According to DFT (r2SCAN), Au7Co (Fm-3m, cubic) (keeping the Ir7Co lattice) has a net moment of 0.2 μB/atom.
At the DFT (r2SCAN) level, Nb2Se5 (Pmma, orthorhombic) shows a volume of 26 Å³/atom.
According to DFT (PBEsol), Hf2NbNi4Ge4 (Immm, orthorhombic) has a bulk modulus of 184 GPa.
According to MACE-MPA-0 (machine-learned potential), Ru3IrCo3 (R3m, rhombohedral) has a lowest optical phonon at the zone centre (negative if imaginary) of 60.26 cm⁻¹.
According to r²SCAN+SOC, Na3InCl6 (R3, rhombohedral) (at p = 2 GPa) has a calculated band gap of 4.5 eV.
According to DFT (r2SCAN), corundum-type vanadium trioxide (R-3c, rhombohedral) (+0.5% (11-20) biaxial strain) has a reflectance at 589 nm of 12.56 %, a refractive index at 589 nm of 1.781, an extinction coefficient at 589 nm of 0.643, a refractive index at 193 nm of 2.682 and an extinction coefficient at 193 nm of 1.118.
At the HISS level, a free-standing 2D crystal of WMo2S6 (biaxial strain ε∥ = +3%) shows a calculated band gap of 1.5 eV.
According to DFT (LDA), NbPt2Se4Te2 (Cm, monoclinic) has a density of states within about 0.2 eV of the Fermi level of 0.480 states/eV per atom.
At the hybrid DFT (HSE06) level, CrMn2Al5 (I4/mmm, tetragonal) (remark: doubtful) shows an energy of formation of -0.1 eV/atom.
At the DFT (r2SCAN) level, MnFe2PdNi2 (P4mm, tetragonal) shows a transverse speed of sound in a polycrystal of 2.827 km/s and an elastic Debye temperature of 406.9 K.
According to DFT (PBEsol), PdSe2 (Pa-3) (at 4 GPa) has a volume of 19 Å³/atom. Experimentally, PdSe2 (Pbca) at ambient pressure has a volume of 21.20 Å³/atom (diffraction).
At the MACE-MPA-0 (machine-learned potential) level, Sn4SiGe3 (R3m) (+1.5% uniaxial strain along [0001]) shows an energy relative to the unstrained cell of 1.268 meV/atom and a uniaxial stress, positive in tension of 0.942 GPa.
According to hybrid DFT (HSE06), NiAuAg3In (P-6m2, hexagonal) (remark: doubtful: it includes the strain energy of another functional's geometry) has an energy of formation of 0.0 eV/atom.
At the SevenNet-0 (machine-learned potential) level, Pd4LiAg2 (Immm, orthorhombic) shows a volume of 16 Å³/atom.
According to DFT (r2SCAN), LuPdAl (Pnma) (-1.5% uniaxial strain along [001]) has a lattice constant a of 6.788 Å, a lattice constant b of 4.393 Å, a lattice constant c of 7.556 Å, a density of 9.091 g/cm³, a mean distance to the nearest neighbour of 2.641 Å and a shortest distance from Pd to its first shell of neighbours of 2.565 Å.
According to hybrid DFT (HSE06), Ru2As2TeSe (P-1) (at 2 GPa) has a lattice constant a of 6.161 Å, a lattice constant b of 6.179 Å, a lattice constant c of 6.242 Å, a density of 8.497 g/cm³, a mean distance to the nearest neighbour of 2.447 Å and a shortest distance from Ru to its first shell of neighbours of 2.376 Å.